First-principles data

DFT (PBE) gives tetragonal BaTiO3 [P4mm] (at 2.5 GPa) a cell volume per atom of 13.2 Å^3/atom. Experimentally, BaTiO3 (P4mm) at ambient pressure has a volume of 12.85 Å³/atom (diffraction).
DFT (PBEsol) gives ordered LiTa0.5Nb0.5O3 [Amm2] ((100)-plane biaxial strain: -0.75%) a maximum first-shell bond length around niobium of 1.976 Å and an ε⊥ (normal to the (100) plane) of 0.388 %.
GFN1-xTB (tight binding) gives Al5InP6 [Cm] ([010] axis strained uniaxially by -1%) an energy relative to the unstrained structure of 0.653 meV/atom and a uniaxial stress (tension positive) of -0.947 GPa.
DFT (r2SCAN) gives a two-dimensional crystal of Hf3S2Se2Te2 a density of electronic states g(E) within roughly 0.2 eV on either side of the Fermi level of 0.104 states/eV per atom.
PET-OMAD-S (machine-learned potential) predicts that HgPbSSe [P3m1] has an elastic constant C11 of 48.08 GPa, an elastic constant C12 of 33.82 GPa, an elastic constant C13 of 36.10 GPa, an elastic constant C33 of 55.18 GPa and an elastic constant C44 of -17.20 GPa.
PET-OMAD-S (machine-learned potential) gives Al2O6PbSr [P4/mmm] a cell volume per atom of 10.7 Å^3/atom.
MACE-MPA-0 (machine-learned potential) predicts that AsFeSi [F-43m] has a lowest Γ-point phonon frequency excluding acoustic modes (imaginary reported as negative) of 166.5 cm-1.
LAK predicts that Au has a cell volume per atom of 19.3 Å^3/atom. Experiment gives Au (Fm-3m) a volume of 16.88 Å³/atom (293 K, diffraction).
Stillinger-Weber (force field) gives a two-dimensional crystal of MoSeTe a lowest Γ-point phonon frequency excluding acoustic modes (imaginary reported as negative) of 97.17 cm-1.
MACE-MPA-0 (machine-learned potential) gives CuGdInO4 [I4mm] (at p = 2 GPa) a cell volume per atom of 12.3 Å^3/atom.
PBE0@PBE predicts that ordered Ga0.75Al0.25P [Amm2] (+2% biaxial (001) strain at constant perpendicular cell length) has a calculated electronic band gap of 2.82 eV.
r2SCAN+D3(BJ) gives ordered W0.25Mo0.75S1.5Se0.5 [Cm] (at p = 4 GPa) a maximum first-shell bond length around selenium of 2.514 Å and a change in cell volume of -6.255 %.